Simulation summary

PBEsol run on MgHg3STe3 in Pmm2 finished: heat of formation = -0.36 eV/atom
MACE-MPA-0 (machine-learned potential) run on tricalcium silicate (Ca3SiO5) in I4/mcm finished: cell volume per atom = 12.7 Å³/atom [expt.: Ca3SiO5 (Cm): volume = 13.36 Å³/atom (diffraction)]
PBEsol run on SiO2 in I41/amd (remark: without LO-TO splitting) finished: highest phonon wavenumber at q = 0 (without LO–TO splitting) = 923 1/cm [expt.: SiO2 (rutile (stishovite), P42/mnm): highest zone-centre phonon = 967 cm⁻¹ (Raman scattering)]
r²SCAN run on FePdS2 in P-6m2, -1% axial strain in the [0001] direction (remark: doubtful) finished: cell volume per atom = 15.9 Å³/atom
PBEsol+DMFT run on TaV2 in Cmmm, +1.6% uniaxial strain along [100], other dimensions held finished: largest long-lived d-shell local moment in the paramagnetic state = 0.473 μ_B, maximum equal-time d-shell moment = 1.934 μ_B, quasiparticle mass renormalisation = 1.323
HSE06 run on MnCoZn2 in P4/mmm finished: magnetic moment per atom = 1.45 μ_B/atom
HSE06 run on InPS2Se2 in P1 finished: calculated E_gap = 3.05 eV
HSE06 run on Pb6CdSnSe8 in P2/m, -1% axial strain in the [100] direction finished: calculated E_gap = 0.43 eV
PBEsol run on YPdGa in P-62m, (0001) biaxial strain, ε = -1.6% (remark: doubtful) finished: N(E) within ~0.2 eV of EF = 0.677 states/eV per atom
MACE-MPA-0 (machine-learned potential) run on Fe2Co in P-3m1, (0001) biaxial strain, ε = +2.4% finished: elastic strain energy = 17.19 meV/atom, ⟨σ∥⟩ (tension positive) = 9.435 GPa
PBEsol run on ZrTi2VC4 in C2/m, (001) biaxial strain, ε = -2.4% (remark: doubtful: the average over energy may be far from the value at the Fermi level itself, and can even change the other way) finished: N(E) within ~0.2 eV of EF = 0.279 states/eV per atom
rVV10 run on C26H12Br4GaS14 in P21/m, (001) biaxial strain, ε = -0.8% finished: N(E) within ~0.4 eV of EF = 0.055 states/eV per atom, elastic strain energy = 0.142 meV/atom, ⟨σ∥⟩ (tension positive) = -0.202 GPa